Calculated properties

Calculations on MnZn3Te2Se2 in Cmm2, no. 35 (constrained to the MnNi3Te2Se2 lattice) with r2SCAN yield a shear modulus (VRH average) of 36.30 GPa, an E_Hill of 95.30 GPa, a largest local spin magnetic moment μ_spin of 4.143 μ_B, a polycrystalline Poisson's ratio ν (Hill average) of 0.313, an aggregate compressional wave velocity V_P of 4.467 km s⁻¹ and an isotropic aggregate V_S of 2.331 km s⁻¹.

Calculations on CrIn12 in Im-3, no. 204 with SevenNet-l3i5 (machine-learned potential) (remark: not the ground state) yield a formation enthalpy of 0.06 eV/atom.

With r2SCAN, we obtain for ordered HgS0.2Te0.8 in Imm2, no. 44 (+3% equibiaxial strain in (010)) a volume per atom of 34.6 Å^3/atom.

With mBEEF, we obtain for Pt3AuSn8 in R-3, no. 148 (at a pressure of 6 GPa) a near-Fermi-level density of states (DOS, window half-width ≈ 0.4 eV) of 0.461 states/eV per atom.

With r2SCAN, we obtain for SrRuFeO6 in P-31c, no. 163 (-3% equibiaxial strain in (0001)) a largest local spin magnetic moment μ_spin of 2.445 μ_B and a mean biaxial stress (tension positive) of -7.950 GPa.

Calculations on CuGaSiTe4 in I-4, no. 82 with DD-RSH-CAM yield a calculated lowest direct band-gap energy E_dir of 2.155 eV.

Calculations on MgLu2B6 in P6/mmm (P6/mmm order with 67% unlike pairs) with WC yield a near-Fermi-level density of states (DOS, window half-width ≈ 0.4 eV) of 0.265 states/eV per atom.

Calculations on PdTlSe in C2/m with PBEsol (remark: doubtful: it relaxed to a cell whose proportions differ from the given one's by over 8%) yield a formation enthalpy of -0.31 eV/atom.

With PBEsol, we obtain for TiHf2VO8 in C222, no. 21 (+2% biaxial (100) strain at constant perpendicular cell length) a net magnetic moment μ of 0.08 μ_B/atom.

With MACE-MPA-0 (machine-learned potential), we obtain for UNi2Si2 in P4/nmm, no. 129 (remark: not the ground state) a volume per atom of 14.9 Å^3/atom. As measured, UNi2Si2 (I4/mmm) has a volume of 15.01 Å³/atom (diffraction).

With r2SCAN, we obtain for theta-MnN a volume per atom of 9.2 Å^3/atom.

Calculations on CaSiP2O8 in C2/c, no. 15 with HSE06 yield a strong optical absorption onset E_onset at 10 μm⁻¹ of 9.138 eV, a reflectance at 589 nm of 6.232 %, an index of refraction at 589 nm of 1.665, a k at 589 nm of 0.000, an index of refraction at 193 nm of 1.802 and a k at 193 nm of 0.000.

With PBEsol, we obtain for Cs2RbKCd4P4 in C2/m, no. 12 (+1% equibiaxial strain in (010)) a volume per atom of 30.4 Å^3/atom.

Calculations on Sn2VMo2Se10 in P-3m1, no. 164 with r²SCAN+rVV10 (remark: doubtful: it includes the strain energy of another functional's geometry) yield a formation enthalpy of -0.44 eV/atom.

Calculations on ZrNbMnFe in F-43m, no. 216 with PET-OMat-S (machine-learned potential) yield a shear modulus (VRH average) of 73.47 GPa, an E_Hill of 193.7 GPa, an elastic stiffness coefficient c11 of 334.7 GPa, an elastic stiffness coefficient c12 of 99.50 GPa, an elastic stiffness coefficient c44 of 53.12 GPa and a polycrystalline Poisson's ratio ν (Hill average) of 0.319.

With GW (G₀W₀@r²SCAN), we obtain for TiSiO4 in I41/a, no. 88 a calculated lowest direct band-gap energy E_dir of 4.225 eV.

Calculations on FeNi3S4 in P-43m, no. 215 with r2SCAN yield a net magnetic moment μ of 0.04 μ_B/atom.

Calculations on CsLaPbF6 in P321, no. 150 (P3 site ordering, fraction of unlike pairs = 40%) with HSE06 yield a volume per atom of 17.6 Å^3/atom.

Calculations on GdAgOSe in P4/nmm, no. 129 with PBEsol+U yield a volume per atom of 18.0 Å^3/atom.

Calculations on MnRu2Co in I4/mmm, no. 139 with SevenNet-l3i5 (machine-learned potential) (remark: not the ground state) yield a formation enthalpy of 0.09 eV/atom.

With HSE06+D3, we obtain for C6H16O4P2 in P-1, no. 2 a calculated bandgap energy of 4.87 eV.

With PBEsol, we obtain for Fe5Co2Ge in I4/mmm, no. 139 a net magnetic moment μ of 1.84 μ_B/atom.

Calculations on Nb4Fe2NiPtSn4 in I-4, no. 82 with HSE06 yield an elastic stiffness coefficient c33 of 305.9 GPa, an elastic stiffness coefficient c44 of 71.48 GPa, a polycrystalline Poisson's ratio ν (Hill average) of 0.305, an aggregate compressional wave velocity V_P of 5.471 km s⁻¹, an isotropic aggregate V_S of 2.896 km s⁻¹ and a Debye temperature Θ_D from the average sound velocity of 367.9 K.

Calculations on Ag7Cd in Fm-3m, no. 225 with r²SCAN+rVV10 yield a near-Fermi-level density of states (DOS, window half-width ≈ 0.2 eV) of 0.275 states/eV per atom.